With r²SCAN, we obtain for Na₂ZnSi₂O₆ (Fdd2) a shear modulus of 36.2 GPa, an E of 90.9 GPa, a Poisson's ratio ν of 0.26, a density of 3.11 g/cm3, a bulk modulus B of 61.2 GPa and an elastic anisotropy (universal index) of 0.95. Experimentally, Na2ZnSi2O6 (Fdd2) has a density of 3.1 g/cm³ (zinc chkalovite). With r²SCAN, we obtain for MnCo₂ (Cmmm) a Bader volume averaged over Mn sites of 10.8 Å3 and a Bader volume averaged over Co sites of 12.0 Å3. Calculations on La₂NS (R3̄m) with r²SCAN yield a worst-axis ρ0λ of 20.3 ×10⁻¹⁶ Ω m². Calculations on C₁₈H₁₄Cl₂N₂O₂ (P1̄) with r2SCAN+rVV10 shifted to the HSE06 gap yield a n(0) of 1.82, an optical dielectric constant of 3.30, an index of refraction n for 589 nm light of 1.87, a birefringence in the long-wavelength limit of 0.307, a Δn at 589 nm of 0.348 and a νd of 20. With r2SCAN+rVV10, we obtain for C6H17Cl3GeO2P2 (P-1) an effective hole mass parallel to b of 24 mₑ. Calculations on BaPtWO₆ (P312) with r²SCAN yield an enthalpy of formation of -2.0 eV atom⁻¹. Calculations on Mg₂Ni₃In (P6₃/mmc) with r²SCAN yield a worst-axis ρ0λ of 17.8 ×10⁻¹⁶ Ω m². With r2SCAN+U, we obtain for BaMnMoO₆ (P312) an enthalpy of formation of -2.3 eV atom⁻¹. Calculations on Ca₂La₂Co (P4/mmm) with r²SCAN yield a λ at the reflectance dip of 390 nm and a reflectivity at the dip of 51 %. Calculations on C₂H₂K₂N₈O₅ (Pnna) with r2SCAN+rVV10 yield an energy above the convex hull of 593 meV per atom, a cohesive energy of the solid of 4.28 eV atom⁻¹ and a density of 2.19 g/cm3. Calculations on C₁₀H₁₈O₁₀Sr (P1̄) with r2SCAN+rVV10 yield a valence band DOS mass of 8.4 mₑ, a Nv at room temperature of 6.1e+20 cm^-3 and a splitting of the top two valence bands of 0.12 eV. Calculations on Sc₂BiO (P4/nmm) with r²SCAN yield a CIE 1976 lightness of 68, a CIE 1976 a* coordinate of -1, a CIELAB b* of -3 and a C*ab of 3. Calculations on BaNbO₂(AsO₄) (P2₁/c) with r²SCAN yield a B0 of 65 GPa. With r²SCAN, we obtain for K₂Mo₄O₁₃ (P1̄) a V/N of 15 A^3/atom. As measured, K2Mo4O13 (P-1) has a volume of 14.75 Å³/atom (diffraction). Calculations on Zr4Ga5Al (P4/m) with r²SCAN yield an imaginary part of the interband dielectric function at 0.5 eV of 57, an imaginary part of the interband dielectric function at 0.75 eV of 41, an imaginary part of the interband dielectric function at 1 eV of 29, an imaginary part of the interband dielectric function at 1.25 eV of 24, an imaginary part of the interband dielectric function at 1.5 eV of 25 and an imaginary part of the interband dielectric function at 2 eV of 21. Calculations on La₃Al₅O₁₂ garnet with HSE06 yield a calculated minimum direct band gap of 5.20 eV and a calculated band gap including spin-orbit coupling of 5.20 eV.